We ran PET-OMat-S+D3(BJ) (machine-learned potential) on Mg2Pb2SSe3 [P3m1] (remark: without LO-TO splitting) and found that its highest-frequency Γ mode without LO–TO splitting is 320 cm⁻¹.
When chalcopyrite MgSiN₂ is calculated with DFT-PBEsol (remark: without LO-TO splitting), the highest-frequency Γ mode without LO–TO splitting is 866 cm⁻¹. As measured, MgSiN2 (wurtzite-derived orthorhombic, Pna21) has a highest zone-centre phonon of 1026 cm⁻¹ (powder, Raman).
We ran vdW-DF2 on ordered CsSn₀.₅Ge₀.₅FBr₂ [Pm] (remark: doubtful: the cell and its end members may not have kept one structure) and found that its CsSnFBr₂–CsGeFBr₂ mixing energy (P21/m endmembers as reference) is 1.157 meV atom⁻¹.
When Ag2TlGaO4 [P-3m1] is calculated with DFT-r2SCAN (remark: without LO-TO splitting), the highest-frequency Γ mode without LO–TO splitting is 648 cm⁻¹.
We ran HSE06+BSE on Rb2CdO2 [I4/mmm] and found that its binding energy E_b of the lowest-energy direct exciton is 1.330 eV and its photon energy of the first optically allowed exciton resonance is 2.329 eV.
We ran DFT-r2SCAN on ordered TaMoS₃.₅Se₀.₅ [P3m1] (remark: doubtful: it includes the strain energy of another functional's geometry) and found that its ΔE_f is -1.06 eV per atom.
When D03 Fe₃Si is calculated with LDA+SOC, the density of states within about 0.2 eV of the Fermi energy is 0.972 states/eV per atom, the highest spin magnetic moment among all atomic sites is 2.426 μB and the maximum magnitude of the site-projected orbital moment is 0.050 μB. Measurements on it find an ordered moment of 1.35 μB (DO3 ordered, for Fe, polarized neutron diffraction).
We ran DFT (LDA) on F6 Na1 Ru1 [R3̄] (remark: doubtful) and found that its harmonic mean of the directional hole effective masses is 5.517 m0.
When Ag1 C2 Rb1 [P4/mmm] is calculated with rMS-RPBEl, the volume is 29.6 Å³/atom.
When Cs5F4Cl [C2/m] (+2.25% shear strain between [100] and [010]) is calculated with DFT-PBEsol, the static dielectric constant κ is 13.2.
We ran PET-OMAD-S (machine-learned potential) on Si1 Ta1 Zr1 [P4/nmm] and found that its volume is 17.8 Å³/atom.
We ran MN12-SX on β-SrCN₂ (sheared by +3.6% between the [112̄0] and [0001] axes) and found that its calculated band gap is 3.60 eV.
We ran DFT (LDA) on Mg5 O6 Zn1 [P6̄m2] (at 4 GPa) and found that its volume is 10.6 Å³/atom.
When In2Ga2BAs5 [I-4m2] is calculated with DFT-PBEsol, the C44 is 45.78 GPa, the polycrystalline Poisson's ratio ν (Hill average) is 0.282, the theoretical Vickers hardness (H_v, empirical model) is 5.366 GPa, the polycrystalline longitudinal elastic wave velocity v_l is 4.603 km/s, the transverse acoustic velocity v_T in polycrystalline form is 2.536 km/s and the Debye temperature Θ_D from the average sound velocity is 297.3 K.
We ran DFT-r2SCAN on Cd1 Cs2 K2 P2 [R3̄m] and found that its harmonic mean of the directional hole effective masses is 1.489 m0.
We ran DFT (LDA) on Pd4CuGaAs [P4/mmm] (remark: doubtful: it includes the strain energy of another functional's geometry) and found that its ΔE_f is -0.37 eV per atom.
When Al [R-3m] is calculated with DFT-PBEsol, the density of states within about 0.4 eV of the Fermi energy is 0.393 states/eV per atom and the max. Γ phonon freq. (computed cell) is 279.9 cm⁻¹.
We ran vdW-DF3-opt2 on ordered Cs₁.₅Rb₀.₅PdTe₁.₅Se₀.₅ [P1] and found that its volume is 35.6 Å³/atom.
When Al4 Pt1 Ru3 [Pmmm] is calculated with DFT-HSE06, the calculated band gap is 0.00 eV.
We ran DFT-PBEsol on As1 Ti1 [P6₃/mmc] (+4.5% axial strain along [112̄0] at fixed cross-section) and found that its density of states within about 0.2 eV of the Fermi energy is 0.471 states/eV per atom, its E(ε) − E(0) is 19.92 meV atom⁻¹ and its σ (uniaxial, tension positive) is 8.108 GPa.
We ran DFT-HSE06 on Br6 In2 K1 Y1 [R3] and found that its C13 is 8.67 GPa, its C33 is 11.63 GPa, its C44 is 4.91 GPa, its polycrystalline Poisson's ratio ν (Hill average) is 0.372, its polycrystalline longitudinal elastic wave velocity v_l is 2.127 km/s and its transverse acoustic velocity v_T in polycrystalline form is 0.959 km/s.
When Hf2InN [P63/mmc] is calculated with optB88-vdW, the volume is 16.9 Å³/atom.
We ran MACE-MPA-0 (machine-learned potential) on Hf₂SnN MAX phase (remark: without LO-TO splitting) and found that its highest-frequency Γ mode without LO–TO splitting is 345 cm⁻¹.
We ran DFT-PBEsol on O2 Y1 [P1̄] and found that its wavenumber of the lowest-lying optical phonon at the Brillouin zone centre (negative if imaginary) is 66.21 cm⁻¹.